| Formula | Space group | Functional | Modulus of rigidity (G) [GPa] | Young's modulus E [GPa] | lab value |
|---|---|---|---|---|---|
| Pd3Ag | I4/mmm | DFT-r2SCAN | 50 | 137 | - |
| MnCo2Ga4 | P4/mmm | DFT-r2SCAN | 67 | 166 | - |
| Ca3AlSb3 | Pnma | r2SCAN+rVV10 | 28 | 68 | shear modulus = 24.6 GPa (polycrystal, 300 K, ultrasonic sound velocities) |
| Ni2BiTe | P-6m2 | DFT-PBEsol | 42 | 113 | - |
| Gd3GaO | Pm-3m | r2SCAN+rVV10 | 51 | 128 | - |
| LaCu3Ni4O12 | Im-3 | DFT-r2SCAN | 98 | 255 | - |
| TcIr7 | Fm-3m | DFT-r2SCAN | 241 | 595 | - |
| diindium pentatelluride(II) | - | r2SCAN+rVV10 | 11 | 28 | - |
| rocksalt titanium(III) nitride | Fm-3m | DFT (LDA) | 214 | 525 | shear modulus = 192 GPa (cubic), Young's modulus = 340 GPa |
| TiSiO4 (titanium orthosilicate) | F-43m | r2SCAN+rVV10 | 27 | 76 | - |
| In2V2O7 | C2/m | DFT-r2SCAN | 50 | 134 | - |
| LiSrGaN2 | C2/m | DFT-r2SCAN | 65 | 158 | - |
| PrTeSe2 | Cmcm | r2SCAN+D4 | 26 | 66 | - |
| CsIrO4 | I41/a | DFT-r2SCAN | 5 | 13 | - |
| NaLiCdO2 | C2/m | DFT-r2SCAN | 26 | 70 | - |
| CaV3O8 | P21/m | r2SCAN+U | 28 | 71 | - |
| Cs8Cu16IrV7Se32 | P1 | r2SCAN+rVV10 | 9 | 24 | - |
| half-Heusler TiNiSb | - | r2SCAN+rVV10 | 68 | 176 | - |
| SrFeSbO5 | Pbam | DFT-r2SCAN | 59 | 153 | - |
| Ba3SiI2 | Fddd | r2SCAN+rVV10 | 13 | 32 | - |
| hexagonal thulium manganite | P63cm | DFT-r2SCAN | 82 | 213 | - |
| MgCdO2 | R-3m | DFT-r2SCAN | 77 | 198 | - |
| Pd3Se8 | R-3 | r2SCAN+rVV10 | 15 | 41 | - |
| CsBa2As5 | Cmc21 | r2SCAN+rVV10 | 16 | 42 | - |
| Sn3WO6 | C2/c | DFT-r2SCAN | 15 | 36 | - |
| Zr8C3N4 | I4/mmm | DFT-r2SCAN | 157 | 382 | - |
| Cu7Ag | Fm-3m | DFT-r2SCAN | 52 | 140 | - |
| Sc3InO | Pm-3m | r2SCAN+rVV10 | 70 | 174 | - |
| Ta2Te | P4/nmm | DFT-r2SCAN | 21 | 56 | - |
| Al5Sb3Te3 | Cm | r2SCAN+rVV10 | 25 | 62 | - |
| Cu2CdSiTe2S2 | C2 | r2SCAN+rVV10 | 26 | 70 | - |
| InCrTeO6 | P-31c | r2SCAN+U+rVV10 | 89 | 230 | - |